Calculated properties

Compound & Space group & System & Functional & Remark & Result & measured \\
\hline
tetragonal Ca$_3$SbBrCl$_2$ & P4/mmm, #123 & - & revTPSS & - & atomic volume 31.1 Å³ per atom & - \\
triclinic C$_6$H$_2$B$_2$Cl$_2$O$_4$ & P$\bar{1}$, #2 & at 6 GPa & HSE06+D3 & - & maximum distance from C to its first-shell neighbors 1.387 Å; change in cell volume -23.36 % & - \\
rhombohedral Hf$_3$Fe$_4$Ga & R$\bar{3}$m, #166 & - & MACE-MPA-0 (machine-learned potential) & - & elastic constant C$_{44}$ 80.39 GPa; ν$_{VRH}$ 0.266; longitudinal sound velocity v$_l$ (polycrystalline) 4.768 km/s; v$_t$ (polycrystal) 2.693 km/s; Debye temperature from elastic wave velocities 365.5 K & - \\
Cu4Zn2SiGeS8 & C2 & +3% uniaxial strain along [010] & r2SCAN meta-GGA & - & atomic volume 18.4 Å³ per atom & - \\
monoclinic C$_{26}$H$_8$F$_4$N$_4$S$_2$ & P2$_1$/c, #14 & - & r2SCAN+D3(BJ) & - & atomic volume 11.5 Å³ per atom & volume = 12.05 Å³/atom (298 K, diffraction) \\
MgY2Ni4Si3 & P-4m2 & +0.5% biaxial strain in the (110) plane & HSE06 hybrid DFT & - & mean density of states in a window of roughly ±0.2 eV centred on E$_F$ 0.388 states/eV per atom & - \\
Lu2Zr2S7 & Fd-3m & - & CAM-B3LYP & - & calculated smallest valence-to-conduction band gap at the same k-point 4.065 eV & - \\
tetragonal Ni$_2$CoAl$_3$ & P4/mmm, #123 & - & GGA-PBEsol & - & formation energy -0.66 eV per atom & - \\
2H-molybdenum ditelluride & P6$_3$/mmc, #194 & +1.5% biaxial strain in the (11-20) plane & HISS & doubtful & reciprocal of the direction-averaged inverse hole effective mass 1.114 m_e & - \\
tetragonal AgGaSe$_2$ (AGSe) & P4$_2$/m, #84 & on the lattice of AgAlSe2 & GGA-PBEsol & - & bulk modulus K 12 GPa & unstrained AgGaSe2 (chalcopyrite, I-42d): bulk modulus = 65 GPa \\
AuIn2AsS2 & I-4m2 & - & DFT-LDA & - & formation energy -0.29 eV per atom & - \\
hexagonal Cu$_3$Sn & P6$_3$/mmc, #194 & +2.4% biaxial strain in the (11-20) plane, other dimensions held & r2SCAN meta-GGA & doubtful & mean density of states in a window of roughly ±0.2 eV centred on E$_F$ 0.284 states/eV per atom & - \\